DFT results

Ta2S5 in Cmmm
functional: SevenNet-0 (machine-learned potential)
remark: doubtful: it relaxed to a cell whose proportions differ from the given one's by over 8%
volume per atom: 25 A^3/atom

Mn2CoGe in F-43m, +4.5% shear strain between [110] and [001]
functional: r²SCAN
remark: doubtful: the run may have ended in a false, metastable or unconverged electronic or spin state
magnetization M: 2.2 μB/atom
observed: unstrained Mn2CoGe (F-43m): saturation moment per atom 0.7475 μB (polycrystal, 5 K, SQUID)

Ba2SnPb3O6 in P1
functional: LDA
remark: doubtful: it includes the strain energy of another functional's geometry
enthalpy of formation: -1.9 eV atom⁻¹

GaAl2Sb3 in C2221
functional: SCAN
remark: doubtful: it includes the strain energy of another functional's geometry
enthalpy of formation: -0.2 eV atom⁻¹

La2YInN in P4/mmm
functional: PET-OMAD-S (machine-learned potential)
G_VRH: 32.95 GPa
polycrystalline Young's modulus (Hill): 85.76 GPa
highest zone-center phonon frequency of the computed cell: 281.4 cm^-1
Poisson's ratio from the Hill-averaged bulk and shear moduli: 0.301
longitudinal acoustic velocity (polycrystalline average): 4.191 km s⁻¹
transverse elastic wave velocity in the polycrystal: 2.235 km s⁻¹

ordered BaZn0.75Cd0.25Sn in Imm2
functional: PBEsol
remark: doubtful: the cell and its end members may not have kept one structure
formation energy referenced to the P63/mmc phases of BaZnSn and BaCdSn: 5.492 meV per atom

SrCO3 in R3m, +0.75% uniaxial strain parallel to [0001]
functional: r²SCAN
strain energy: -0.008 meV per atom
σ (uniaxial, tension positive): 0.315 GPa

rock-salt NaF
functional: LDA
Poisson's ratio from the Hill-averaged bulk and shear moduli: 0.250
longitudinal acoustic velocity (polycrystalline average): 6.105 km s⁻¹
transverse elastic wave velocity in the polycrystal: 3.526 km s⁻¹
θ_D from the mean sound velocity: 517.5 K
observed: Poisson's ratio 0.24, longitudinal speed of sound 5.666 km/s (isotropic speed), transverse speed of sound 3.323 km/s (NaCl structure, polycrystal, derived from elastic constants and density, VRH average), Debye temperature 492 K (from elastic constants at 4.2 K)

CsKAgAs in Ama2
functional: r²SCAN
orientationally averaged electronic relative permittivity ε_r,∞: 6.155
n_∞ (orientational average): 2.481

zinc-blende HgSe, [111] axis strained by -1.5%, remaining dimensions unchanged
functional: LDA
strain energy: 1.752 meV per atom
σ (uniaxial, tension positive): -1.336 GPa

ordered PbZn1.5Cd0.5O3 in C2
functional: HSE06
volume per atom: 13 A^3/atom

YLu3O8 in Cm
functional: r²SCAN+D3(BJ)
calculated direct band gap: 4.374 eV

GeP in P-3m1
functional: PBEsol+D3
calculated band gap E_g: 0.0 eV
observed: GeP (C2/m): band gap 0.9 eV

Hf2TiS2Se4 in P3m1, -1.5% equibiaxial strain in (0001)
functional: MGGAC
calculated band gap E_g: 0.2 eV

BiTeF in P3m1
functional: PBEsol+D3(BJ)
remark: doubtful: it relaxed to a cell whose proportions differ from the given one's by over 8%
lowest zone-center optical phonon frequency (negative if imaginary): 88.60 cm^-1

BaAg2PtAu in I4mm
functional: HSE06
average DOS within approximately ±0.2 eV of the Fermi level: 0.268 states/eV per atom

LaCuZnGa2 in I-4m2
functional: vdW-DF3-opt1
average DOS within approximately ±0.2 eV of the Fermi level: 0.388 states/eV per atom

PtRhB2 in I-4m2, 3 GPa
functional: r²SCAN+D3(BJ)+SOC
volume per atom: 13 A^3/atom

Mo5Nb3 in P4/mmm
functional: PBEsol
room-temperature resistivity: 4 micro-ohm cm

Zn6SeTe5 in P-4m2
functional: PBEsol
volume per atom: 27 A^3/atom

LiCa2AgBr6 in R3, +1.5% uniaxial strain parallel to [1-100]
functional: HSE06
c-axis lattice parameter: 19.60 Å
calculated density: 3.799 g/cm³
avg. NN distance r_NN: 2.789 Å
distance from bromine to the closest atom in its first coordination shell: 2.696 Å
maximum first-shell Br–neighbour separation r_max: 3.087 Å
average transverse strain: -0.538 %

PtAg5 in P-62m
functional: PET-OMat-S (machine-learned potential)
remark: without LO-TO splitting
maximum zone-center phonon frequency (no LO-TO splitting): 165 cm^-1

Ba2NF in R-3m
functional: PET-OMAD-S (machine-learned potential)
bulk modulus B: 44 GPa

Si2GeC in P-4m2
functional: PBEsol
remark: doubtful: the cell and its end members may not have kept one structure
formation energy referenced to the F-43m phases of SiC and SiGe: 406.9 meV per atom